| Formula | Space group | Case | Theory | Average volume per atom [A^3/atom] | measured |
|---|---|---|---|---|---|
| Cu2SiTeS2 | Cc | - | PET-OMat-S (machine-learned potential) | 20.4 | - |
| Sn3TiSSe7 | P3m1 | - | rVV10 | 25.6 | - |
| hexagonal GaInO3 | - | under 3 GPa | DFT (r2SCAN) | 11.3 | GaInO3 (P63/mmc) at ambient pressure: volume 11.42 Å³/atom (diffraction) |
| Cs2SCl6 | Fm-3m | - | PET-OMAD-S (machine-learned potential) | 29.2 | - |
| Pt2SrBaGe6 | Amm2 | - | MACE-MPA-0 (machine-learned potential) | 21.7 | - |
| AlAgGeSe4 | I-4 | - | TM | 24.5 | - |
| β-V2O5 | P21/m | -1.2% uniaxial strain along [100] | HSE06+D3(BJ) | 11.1 | unstrained V2O5 (Pmmn): volume 12.65 Å³/atom (diffraction) |
| orthorhombic GeSe | - | - | rVV10 | 25.1 | volume 22.57 Å³/atom (diffraction) |